DFT results

DFT-PBE predicts that TlGaSeTe (space group C2) has an average first-shell bond length around the Tl site of 3.572 Å.

vdW-DF-C09 predicts that Cs₂FCl (space group No. 127) has a heat of formation of -2.66 eV atom⁻¹.

DFT-PBE predicts that Ni4GeSi (space group P-6m2) (at 5 GPa) has a volume of 11.3 Å³ per atom.

PET-OMAD-S (machine-learned potential) predicts that CuMg4As3 (space group P-6m2) has a volume of 21.1 Å³ per atom.

HSE06@PBE gives ordered In₀.₂₅Ga₀.₇₅Te (space group No. 156) (+2% strain applied along the [11̄00] axis) a computed band gap of 0.51 eV.

DFT (LDA) gives zinc-blende BiGa a near-Fermi-level density of states (DOS, window half-width ≈ 0.2 eV) of 0.092 states/eV per atom.

DFT-PBEsol gives CaZnSeTe (space group R3m) (at 6 GPa) a volume of 22.3 Å³ per atom.

DFT-PBE predicts that NbTaLi₂O₆ (space group No. 146) (R3 chemical order, 77% hetero-pairs) has a computed band gap of 3.01 eV.

Experiment gives Ga3Ru (P42/mnm) a volume of 17.56 Å³/atom (diffraction). MACE-MPA-0 (machine-learned potential) predicts that Ga₃Ru (space group No. 136) has a volume of 18.2 Å³ per atom.

DFT-PBEsol gives NbTiSi₂ (space group No. 25) a heat of formation of -0.52 eV atom⁻¹.

BLYP predicts that K2NiF4-type ZrSr₂O₄ ((001) in-plane biaxial strain of -4.5%) (remark: doubtful) has an electron effective mass of 0.51 m_e.

PET-OMat-S (machine-learned potential) predicts that Ru₂NiPt (space group No. 12) has a heat of formation of 0.10 eV atom⁻¹.

HSE06@PBE gives Hf₂SrBaO₆ (space group No. 123) (P4/mmm chemical order, 33% hetero-pairs) a computed band gap of 5.44 eV.

DFT (LDA) gives ordered WSe₀.₅Te₁.₅ (space group No. 156) ((0001) in-plane biaxial strain of +1.2%) an elastic strain energy of 3.628 meV per atom and an average in-plane stress (σxx + σyy)/2 (tensile > 0) of 2.166 GPa.

DFT (r2SCAN) gives MoC (space group No. 194) (in the MoN lattice) a near-Fermi-level density of states (DOS, window half-width ≈ 0.2 eV) of 0.350 states/eV per atom and an average Fermi velocity of 4.061 10⁵ m/s.

PET-OMAD-S (machine-learned potential) gives MoW₂NbSi₈ (space group No. 10) ((010) in-plane biaxial strain of -0.5%) a volume of 13.5 Å³ per atom.

Experiment gives Ba2ZrTiO6 (alloy, Pm-3m) at ambient pressure a band gap of 3.3 eV (diffuse reflectance). B3LYP predicts that Ba2ZrTiO6 (space group P4mm) (at 6 GPa) has a computed band gap of 4.32 eV.

vdW-DF-cx predicts that CrMoN2 (space group Pmm2) (-1.5% biaxial strain in the (001) plane) has a near-Fermi-level density of states (DOS, window half-width ≈ 0.2 eV) of 0.599 states/eV per atom, an average Fermi velocity of 3.628 10⁵ m/s, an elastic strain energy of 10.88 meV per atom and an average in-plane stress (σxx + σyy)/2 (tensile > 0) of -13.14 GPa.

Stillinger-Weber (force field) predicts that a two-dimensional structure of ordered WSe₁.₅S₀.₅ (in-plane εxx = εyy = +1%) has an elastic strain energy of 2.864 meV per atom and an average in-plane stress (tensile positive) of 1.474 N/m.

DFT-PBE gives Fe₅B₂Si (space group No. 140) (+1.5% axial strain along [001] at fixed cross-section) a mean nearest-neighbor separation of 2.113 Å, a shortest bond length from Fe to its first coordination sphere of 2.156 Å and a first-shell Fe bond distance (max.) of 2.622 Å.

GW (G₀W₀@PBE) predicts that ordered Sc₀.₅Al₀.₅N (space group No. 156) (+3.6% axial strain along [112̄0] at fixed cross-section) has a computed band gap of 3.85 eV.

DFT-PBEsol gives luzonite-type In₀.₇₅Ga₀.₂₅As (space group No. 215) (remark: doubtful; without LO-TO splitting) a highest Γ-point phonon frequency of 224 1/cm.

PET-MAD-S 1.6+D3(BJ) (machine-learned potential) predicts that Rb4SrSe2F2 (space group P4/mmm) has a GH of 6.89 GPa, a Young's modulus (Voigt–Reuss–Hill average) of 17.64 GPa, a C11 of 25.15 GPa, a C12 of 18.79 GPa, a C13 of 5.32 GPa and a C33 of 18.08 GPa.

PET-OMat-S (machine-learned potential) gives Ti₂ZrHf₃N₆ (space group No. 2) ((001) in-plane biaxial strain of -0.8%) an elastic strain energy of 1.925 meV per atom and an average in-plane stress (σxx + σyy)/2 (tensile > 0) of -3.482 GPa.

DFT-PBEsol gives Sr2Fe2O5 (space group P4/mmm) (spins alternating (100) planes) a net magnetization of 0.16 μB/atom.

DFT-PBE gives SrBaSb₄O₁₂ (space group No. 10) an electron effective mass of 0.42 m_e.

PBEsol+SOC predicts that Mo₂Nb (space group No. 164) ((0001) in-plane biaxial strain of +3.6%) has a near-Fermi-level density of states (DOS, window half-width ≈ 0.2 eV) of 0.586 states/eV per atom and an average Fermi velocity of 7.053 10⁵ m/s.

DFT-PBEsol gives Ti₂CaSrO₆ (space group No. 121) a length of lattice vector a of 5.413 Å, a lattice parameter c of 7.814 Å, a theoretical density of 4.634 g/cc, a mean nearest-neighbor separation of 2.059 Å, a shortest bond length from O to its first coordination sphere of 1.949 Å and a first-shell O bond distance (max.) of 1.953 Å.

r2SCAN+rVV10 gives ZnMgNBr (space group No. 160) (P = 1.5 GPa) a volume of 14.6 Å³ per atom.

PBE+D3(BJ) gives ScBP₂ (space group No. 164) (-0.75% strain applied along the [0001] axis) a near-Fermi-level density of states (DOS, window half-width ≈ 0.2 eV) of 0.460 states/eV per atom, an elastic strain energy of 0.624 meV per atom and a longitudinal stress in uniaxial tension (+) or compression (−) of -2.062 GPa.

LAK predicts that YSc2N3 (space group I4/mmm) has a hole effective mass (harmonic mean over directions) of 0.377 m_e.

MACE-MPA-0 (machine-learned potential) predicts that Al₂LuLaO₆ (space group No. 121) has a volume of 10.6 Å³ per atom.